## TaCo2Al (Fm-3m), -1% biaxial strain in the (001) plane
r2SCAN meta-GGA results
net moment: 0.50 μB per atom
experiment: unstrained TaCo2Al (L2_1, Fm-3m): saturation moment per atom = 0.375 μB

## TaZrSrBaO$_{6}$ (P4$_{2}$/mmc)
r²SCAN+D3(BJ)-ATM results
volume: 13.9 Å³ per atom

## ZrAgGe2 (P4/nmm)
r2SCAN meta-GGA results
volume: 18.1 Å³ per atom

## Ni$_{7}$Ir (Fm$\bar{3}$m)
r2SCAN meta-GGA results
density of states within about 0.2 eV of the Fermi level: 1.249 states/eV per atom
spin polarisation near the Fermi level: -69.30 %
largest spin moment on one atom: 0.885 μB

## C$_{12}$H$_{14}$N$_{4}$O$_{6}$Zn (P$\bar{1}$)
r2SCAN meta-GGA results
remark: doubtful: it includes the strain energy of another functional's geometry
energy of formation: -0.46 eV per atom

## wolframite-type NiMoO4 (P2/c)
PBEsol+DMFT results
theoretical band gap: 2.63 eV
experiment: band gap = 1.7 eV (polycrystal, 295 K, optical reflectance edge)

## Hg$_{7}$Se$_{5}$Te$_{2}$ (R3m)
Stillinger-Weber (force field) results
volume: 29.7 Å³ per atom

## ordered Sr$_{0.5}$Ca$_{0.5}$Sn$_{2}$ (P2/m)
HSE06 hybrid DFT results
theoretical band gap: 0.00 eV

## beta-GaSe, uniaxial strain ∥ [0001]: -0.5%
LDA (VWN) results
theoretical band gap: 0.76 eV
experiment: unstrained GaSe (hexagonal, P63/mmc): band gap = 2.04 eV

## GaAl$_{4}$N$_{4}$As (I$\bar{4}$m2), uniaxial strain ∥ [001]: +1.5%
PET-MAD-S 1.6 (machine-learned potential) results
volume: 12.5 Å³ per atom

## PtNi$_{3}$Rh$_{4}$Ge$_{4}$ (P$\bar{4}$3m), 6 GPa
DFT (PBEsol) results
density of states within about 0.4 eV of the Fermi level: 0.439 states/eV per atom

## RuAsSe (P2$_{1}$/c), keeping the FeAsSe lattice
r2SCAN meta-GGA results
hole mass (harmonic mean over directions): 0.742 m_e

## Sc$_{2}$MgN (P6$_{3}$/mmc), (0001)-plane biaxial strain: +3%
r2SCAN meta-GGA results
volume: 18.8 Å³ per atom

## Zn$_{4}$FeMn (Immm), [100], [001] shear strain component = +2.25%
DFT (PBEsol) results
net moment: 0.86 μB per atom

## Ru$_{11}$Si$_{5}$ (Pm$\bar{3}$m), keeping the Fe$_{11}$Si$_{5}$ lattice
HISS results
remark: doubtful
theoretical smallest direct gap: 0.635 eV

## Ru$_{2}$CaBGe$_{2}$ (P4/mmm)
PET-OMAD-S (machine-learned potential) results
lowest optical phonon at the zone centre (negative if imaginary): 113.1 cm⁻¹

## Al$_{2}$GaIn$_{3}$Sb$_{6}$ (Cm), Cm-type order, 50% pairs of dissimilar atoms
HSE06 hybrid DFT results
energy relative to the Pm order: 0.100 meV/atom

## YCaSe$_{2}$ (R$\bar{3}$m), (0001)-plane biaxial strain: +1.5%
DFT (PBEsol) results
volume: 24.2 Å³ per atom

## PtNiFe$_{2}$Ge$_{8}$ (Immm), keeping the Fe$_{2}$CoNiGe$_{8}$ lattice
DFT (PBEsol) results
density of states within about 0.4 eV of the Fermi level: 0.398 states/eV per atom
spin polarisation near the Fermi level: -2.42 %
largest spin moment on one atom: 0.693 μB

## TiVO4 (I41md), -1% uniaxial strain along [100]
AM05 results
theoretical band gap: 0.00 eV

## hexagonal SnMn$_{3}$
HSE12 results
theoretical band gap: 0.00 eV
experiment: band gap = 0 eV (a metal, no gap)

## NiNbTiSi$_{3}$ (Amm2)
HSE06 hybrid DFT results
remark: doubtful: it includes the strain energy of another functional's geometry
energy of formation: -0.47 eV per atom

## Ga5NAs4 (Imm2)
r2SCAN meta-GGA results
lattice constant a: 3.854 Å
lattice constant b: 19.38 Å
lattice constant c: 5.379 Å
density: 5.476 g/cm³
mean distance to the nearest neighbour: 2.261 Å

## FeBiO$_{3}$ (P4mm)
DFT-LDA results
largest spin moment on one atom: 3.695 μB
experiment: FeBiO3 (perovskite, R3c): ordered moment = 3.7 μB (for Fe, neutron diffraction)

## CuCN (P6mm)
HSE06+D3 results
density: 2.753 g/cm³
mean distance to the nearest neighbour: 1.378 Å
lattice constant c: 4.808 Å
mean distance from the Cu site to its 2 nearest neighbours: 1.825 Å
experiment: CuCN (phase not stated): density = 2920 kg/m³ (298 K)

## Ta7Co (I4/mmm)
r2SCAN meta-GGA results
volume: 17.1 Å³ per atom

## ordered La$_{3}$MnIn$_{0.5}$Ga$_{0.5}$S$_{7}$ (P3), alternating spin-up and spin-down (0001) planes
DFT-LDA results
largest spin moment on one atom: 4.457 μB

## Al$_{2}$CaTe$_{4}$ (I422)
r2SCAN meta-GGA results
shear modulus (Hill average): 12.64 GPa
Young's modulus (Hill average): 33.06 GPa
elastic constant C11: 32.84 GPa
elastic constant C12: 28.23 GPa
elastic constant C13: 15.36 GPa

## Al$_{16}$Rh$_{7}$V$_{6}$ (I4/mmm)
DFT (PBE) results
volume: 15.0 Å³ per atom

## CdPd$_{3}$ (Pm$\bar{3}$m)
DFT (PBEsol) results
density of states within about 0.2 eV of the Fermi level: 1.025 states/eV per atom
mean Fermi velocity: 3.663 10⁵ m/s
shear modulus (Hill average): 43.35 GPa
Young's modulus (Hill average): 119.8 GPa
elastic constant C11: 196.3 GPa
elastic constant C12: 154.7 GPa

## FeGeO$_{3}$ (Cmcm)
r2SCAN meta-GGA results
density: 6.246 g/cm³
mean distance to the nearest neighbour: 1.940 Å
lattice constant a: 2.826 Å
lattice constant b: 9.580 Å
lattice constant c: 6.933 Å
mean distance from the Fe site to its 8 nearest neighbours: 2.281 Å

## Rh2Al3 (P-3m1)
PBEsol+DMFT results
largest lasting moment of a d shell in the paramagnet: 0.043 μB
largest instantaneous moment of a d shell: 1.095 μB
mass enhancement of the quasiparticles: 1.043